DFT results

crystal, space group, case, observed, method, volume per atom [Å3/atom]
Cu₃Pd₂, C2/m, -, -, MACE-MPA-0 (machine-learned potential), 13.5
KLaO₆Zr₂, P4/mmm, -, -, hybrid DFT (HSE06), 14.0
L21 Co₂GeMn, -, ε_biax = -1.5% in the (001) plane, -, hybrid DFT (HSE06), 11.5
AgKSe, P4/nmm, -, volume = 25.84 Å³/atom (diffraction), DFT (r2SCAN), 26.1
AlBP2, R3m, +2% uniaxial strain along [0001], -, DFT (LDA), 15.7
Ag₃BiS₄, I4̄2m, -, -, r2SCAN+SOC, 24.9
As₃BGa₂, I4̄m2, ε_biax = +1.5% in the (001) plane, -, PBEsol+D3(BJ), 19.5
SSe₂TeZn₄, Pmm2, -, -, DFT (PBEsol), 22.8